* Mn2Co2Ni2Au2N (#69): hybrid DFT (HSE06) theoretical band gap 0.00 eV
* CsSnSb (cesium tin antimonide) (#186): hybrid DFT (HSE06) theoretical band gap 0.56 eV
* Cd3SSeTe (P63mc), (10-10) surface, 3.8 Å film: hybrid DFT (HSE06) theoretical band gap 2.26 eV
* NiAgF2 (nickel silver fluoride) (#166), (11-20)-oriented surface, 4.4 Å film: DFT (PBEsol) theoretical band gap 0.00 eV
* CsZnInP2 (cesium zinc indium phosphide) (#12), (110)-oriented surface, 11.9 Å film: hybrid DFT (HSE06) theoretical band gap 1.41 eV
* Ca3Sc2HfAs6 (calcium scandium hafnium arsenide) (#12), (010)-oriented surface, 17.7 Å film: hybrid DFT (HSE06) theoretical band gap 0.00 eV
* Ti-Nb-Ru compound Ti3Nb2Ru5 (#123): HISS theoretical band gap 0.00 eV
* Mg-La-Zn compound MgLaZn (#189), (10-10)-oriented surface, 6.4 Å film: r2SCAN+SOC theoretical band gap 0.00 eV
* LaZrNbN3 (lanthanum zirconium niobium nitride) (#11), (100)-oriented surface, 11.2 Å film: hybrid DFT (HSE06) theoretical band gap 0.00 eV
* hexagonal Lu2O3: RS-DDH theoretical band gap 6.08 eV; vs experiment: Lu2O3 (Ia-3): band gap 5.5 eV
* Sr3SeTeS (C2/m): evGW@r2SCAN theoretical band gap 3.58 eV
* PbSnSe2 (lead tin selenide) (#160), two-dimensional (2D) nanosheet, 1 layer: rVV10 theoretical band gap 0.23 eV
* (100)-oriented ordered GaP0.2As0.8 surface (#44), 4.0 Å film: HSE06@PBE theoretical band gap 2.34 eV; vs experiment: GaP0.2As0.8 (alloy, F-43m): band gap 1.67 eV (polycrystal, 1e+17 carriers per cm³, 300 K, direct, electroreflectance)
* La4PSbAs2 (#65): DFT (r2SCAN) theoretical band gap 0.00 eV
* SrCd2As2 (P-3m1): hybrid DFT (HSE06) theoretical band gap 0.90 eV
* RhNiSi4 (rhodium nickel silicide) (#166), (11-20)-oriented surface, 3.9 Å film: hybrid DFT (HSE06) theoretical band gap 0.00 eV
* M-YTaO4: HSEsol theoretical band gap 5.66 eV; vs experiment: band gap 5.0 eV (transmittance)
* (010)-oriented GaAl3P2Sb2 surface (#8), 8.2 Å film: hybrid DFT (HSE06) theoretical band gap 1.63 eV
* InAl2PSb2 (P3m1): hybrid DFT (HSE06) theoretical band gap 0.35 eV
* Y-V-Al compound YV2Al4 (#139), (101)-oriented surface, 8.2 Å film: DFT (PBEsol) theoretical band gap 0.00 eV
* Tl2HgBr4 (thallium mercury bromide) (#12), (100)-oriented surface, 11.8 Å film: hybrid DFT (HSE06) theoretical band gap 2.84 eV
* BaScCuTe3 (barium scandium copper telluride) (#11): DFT (PBEsol) (remark: doubtful: the gap is so narrow that the bands may be crossed or inverted) theoretical band gap 0.05 eV
* Zr2Au2In (P42/mnm): DFT (r2SCAN) theoretical band gap 0.00 eV
* Al4Se3STe2 (#8): DFT (r2SCAN) theoretical band gap 2.92 eV